Computed values

KBeAs (space group P-6m2) was studied in r²SCAN, where its calculated bandgap equals 1.31 eV.

Al1 Rh4 Zn3 (space group No. 139) was studied in GGA-PBEsol, where its single-crystal elastic constant C33 equals 294.5 GPa, its single-crystal elastic constant C44 equals 120.5 GPa, its Poisson's ratio from the Hill-averaged bulk and shear moduli equals 0.298, its longitudinal acoustic velocity (polycrystalline average) equals 5.752 km/s, its isotropic aggregate V$_{S}$ equals 3.088 km/s and its θ$_{D}$ from the mean sound velocity equals 435.3 K.

Ta3MoAl2C2 (space group P3m1) was studied in GGA-PBEsol, where its frequency of the lowest Γ-point optical mode (negative values denote imaginary frequencies) equals 67.45 cm-1, its phonon-limited basal-plane resistivity at 300 K equals 12.79 μΩ·cm, its λ$_{ep}$ equals 0.294 and its electronic MFP λ$_{e}$ (T = 300 K) equals 8.883 nm.

La1 Mn1 O6 Sb1 (space group No. 149) (-3% isotropic strain within the (10$\bar{1}$0) plane) was studied in r²SCAN, where its atomic volume equals 12.8 A^3/atom.

Within MACE-MPA-0 (machine-learned potential), ZrPt6Si4 (space group P-6m2) (on the lattice of ZrNi6Si4) (remark: without LO-TO splitting) is found to have a highest phonon wavenumber at q = 0 (without LO–TO splitting) of 591 cm-1.

Within r2SCAN+D3(BJ), Ge1 Se6 Si1 Zn2 (space group No. 146) (-0.75% axial strain in the [0001] direction) is found to have an a of 6.367 angstrom, a c lattice constant of 18.54 angstrom, a theoretical density of 5.396 g/cm³, an average distance from each atom to its closest neighbor of 2.398 angstrom, a shortest center-to-vertex distance in the Si coordination polyhedron of 2.468 angstrom and a first-shell Si bond distance (max.) of 2.475 angstrom.

Ag2 Al2 La1 (space group No. 139) (+3% axial strain in the [110] direction) was studied in vdW-DF3-opt2, where its atomic volume equals 21.5 A^3/atom.

As measured, Ga1 S1 (P63/mmc) has a volume of 21.57 Å³/atom (diffraction). Ga1 S1 (space group No. 166) was studied in PET-OMat-S+D3(BJ) (machine-learned potential), where its atomic volume equals 21.5 A^3/atom.

When VRu (Pm-3m) is measured, the volume is 13.37 Å³/atom (diffraction). Within r²SCAN, B2 VRu (space group No. 221) is found to have an atomic volume of 13.4 A^3/atom.

Within PET-OMat-S (machine-learned potential), fluorite-type CuAl2 (space group Fm-3m) is found to have a highest zone-center phonon frequency of the computed cell of 315.9 cm-1.

Within PBEsol+D3(BJ), Ge1 Sb1 Se3 (space group No. 148) is found to have an atomic volume of 24.3 A^3/atom.

Al1 As2 Ga3 Sb2 (space group No. 156) was studied in M08-SO, where its calculated bandgap equals 1.70 eV.

Within HSE, BaPdCdGa (space group R3m) is found to have a bulk modulus B$_{0}$ of 45 GPa.

Within LDA (VWN), Hf2TaN3 (space group C2/m) is found to have a mean density of states in a window of roughly ±0.4 eV centred on E$_{F}$ of 0.326 states/eV per atom.

In2 Ni3 Sn1 (space group No. 191) was studied in AM05, where its mean density of states in a window of roughly ±0.2 eV centred on E$_{F}$ equals 0.537 states/eV per atom.

Within LDA, Pt5 Ru1 (space group No. 65) is found to have an atomic volume of 14.4 A^3/atom.

Al1 Ca3 Cd1 Mg1 (space group No. 139) was studied in r²SCAN, where its theoretical density equals 2.808 g/cm³, its average distance from each atom to its closest neighbor equals 3.292 angstrom, its a equals 5.377 angstrom, its c lattice constant equals 23.23 angstrom, its mean nearest-neighbour (NN) distance of magnesium for a coordination number of 14 equals 3.555 angstrom and its mean nearest-neighbour (NN) distance of cadmium for a coordination number of 14 equals 3.558 angstrom.

Nb2SiC (space group P63/mmc) was studied in MS0, where its mean density of states in a window of roughly ±0.2 eV centred on E$_{F}$ equals 0.324 states/eV per atom.

Within r2SCAN+SOC, As1 Bi1 La4 P1 Sb1 (space group No. 10) is found to have a calculated bandgap of 0.00 eV.

Al2 Ba1 O4 (space group No. 5) (-1.2% axial strain in the [001] direction) was studied in GGA-PBEsol (remark: doubtful), where its shortest center-to-vertex distance in the Ba coordination polyhedron equals 2.679 angstrom and its first-shell Ba bond distance (max.) equals 3.540 angstrom.

Within r²SCAN, Rb2TeS2 (space group Cmc21) (+3% biaxial strain in the (001) plane) is found to have a frequency of the lowest Γ-point optical mode (negative values denote imaginary frequencies) of 35.39 cm-1, an orientationally averaged electronic relative permittivity ε$_{r}$,∞ of 4.444 and a n$_{∞}$ (orientational average) of 2.108.

Within GLLB-SC, chalcopyrite Ga$_{0.5}$Al$_{0.5}$N (+2.4% isotropic strain within the (100) plane) is found to have a calculated direct gap E$_{g}$,dir of 4.298 eV.

Experiment gives In1 O4 P1 (orthorhombic, Cmcm) a refractive index of 1.618 (middle principal value). In1 O4 P1 (space group No. 82) was studied in HSE06+BSE, where its exciton binding energy (lowest direct state) equals 1.620 eV, its energy of the first bright exciton equals 4.316 eV and its refractive index n at 589 nm with electron-hole interaction equals 1.633.

Within HSE, half-Heusler TiPtGe (-0.8% isotropic strain within the (001) plane) is found to have a calculated direct gap E$_{g}$,dir of 2.601 eV, an E$_{strained}$ − E$_{unstrained}$ of 1.361 meV atom⁻¹ and a ⟨σ$_{∥}$⟩ (tension positive) of -1.695 GPa.